formula  symmetry  system  method  remark  highest optical phonon frequency at Γ [cm⁻¹]  observed
rhombohedral cadmium zinc telluride Cd$_{4}$ZnTe$_{5}$  #160  -  Stillinger-Weber (force field)  without LO-TO splitting  260  -
tetragonal Cd1 Li2 Se4 Si1  #82  ε_[100] = -2.4%, uniaxial  r²SCAN  without LO-TO splitting  413  -
monoclinic TaNb$_{5}$ intermetallic  #12  -  HSE  without LO-TO splitting  189  -
RuNiZnGa  F-43m  -  HISS  without LO-TO splitting  244  -
triclinic As1 Hg2 I2  #2  -  r2SCAN+D3(BJ)  without LO-TO splitting  246  -
tetragonal cobalt aluminum silicide Co$_{2}$AlSi  #123  -  r²SCAN  without LO-TO splitting  404  -
rhombohedral Cd1 Mg1 S1 Se1  #160  biaxially strained by -2.25% in the (0001) plane  r²SCAN  without LO-TO splitting  327  -
tetragonal zirconium tin oxide ZrSnO$_{4}$  #119  -  PET-OMat-S (machine-learned potential)  without LO-TO splitting  674  -
P2Te5  C2/m  -  r2SCAN+D3(BJ)  without LO-TO splitting  293  -
orthorhombic Rh$_{2}$PtCu$_{3}$ intermetallic  #38  -  GGA-PBEsol  without LO-TO splitting  242  -
rhombohedral LZC  #148  -  r2SCAN+D3(BJ)-ATM  without LO-TO splitting  351  -
orthorhombic Cd1 Cu2 Ge1 S2 Te2  #42  -  PET-MAD-S 1.6 (machine-learned potential)  without LO-TO splitting  301  -
tetragonal ZnYSn$_{2}$ intermetallic  #123  -  MACE-MPA-0 (machine-learned potential)  without LO-TO splitting  159  -
monoclinic barium strontium calcium telluride BaSr$_{2}$CaTe$_{4}$  #10  biaxially strained by +1% in the (100) plane, cell otherwise fixed  GGA-PBEsol  without LO-TO splitting  163  -
MgZr2Rh  P4mm  at 4.5 GPa  MACE-MPA-0 (machine-learned potential)  without LO-TO splitting  259  -
tetragonal Cl2 Cs2 I2 Sn1  #139  -  DFT-LDA  without LO-TO splitting  123  -
tetragonal Ta$_{2}$CrIr intermetallic  #123  -  r²SCAN  without LO-TO splitting  283  -
monoclinic barium molybdenum selenide Ba$_{3}$MoSe$_{6}$  #12  -  PET-OMAD-S (machine-learned potential)  without LO-TO splitting  226  -
hexagonal tungsten molybdenum nitride W$_{5}$MoN$_{6}$  #187  -  MACE-MPA-0 (machine-learned potential)  without LO-TO splitting  582  -
tetragonal beryllium cadmium telluride Be$_{4}$CdTe$_{5}$  #119  -  GFN1-xTB (tight binding)  without LO-TO splitting  635  -
cubic Cs2 F6 P1 Rb1  #225  -  PET-MAD-S 1.6 (machine-learned potential)  without LO-TO splitting  460  -
trigonal Hf2 Pt1 S5 Se1  #156  -  r2SCAN+D3(BJ)  without LO-TO splitting  337  -
tetragonal S1 Si1 Y2  #123  -  r²SCAN  without LO-TO splitting  306  -
orthorhombic barium strontium oxide Ba$_{3}$SrO$_{4}$  #65  -  r2SCAN+D3(BJ)  without LO-TO splitting  422  -
tetragonal cesium rubidium thallium chloride Cs$_{2}$RbTlCl$_{4}$  #139  ε_[001] = -1%, uniaxial  HSE  without LO-TO splitting  137  -
monoclinic Br1 H4 I1 Li1 Na1 O2  #6  pressure: 4 GPa  GGA-PBEsol  without LO-TO splitting  3335  -
cubic TiRhCuGa intermetallic  #216  -  MACE-MPA-0 (machine-learned potential)  without LO-TO splitting  207  -
rhombohedral B1 Cl2 K1 O3 Zn2  #155  biaxially strained by +0.75% in the (0001) plane  GGA-PBEsol  without LO-TO splitting  1244  -
chalcopyrite copper indium sulfide  -  -  r²SCAN  without LO-TO splitting  320  highest zone-centre phonon = 328 cm⁻¹ (infrared spectroscopy)
tetragonal Ta$_{4}$NiCo intermetallic  #97  ε_[001] = +0.5%, uniaxial  SevenNet-l3i5 (machine-learned potential)  without LO-TO splitting  271  -
trigonal barium zinc hydride Ba$_{2}$ZnH$_{6}$  #164  biaxially strained by +2.4% in the (0001) plane  PBEsol+D3(BJ)  without LO-TO splitting  1217  -
MnCoZn4  P4/mmm  -1% uniaxial strain along [100]  GGA-PBEsol  without LO-TO splitting  263  -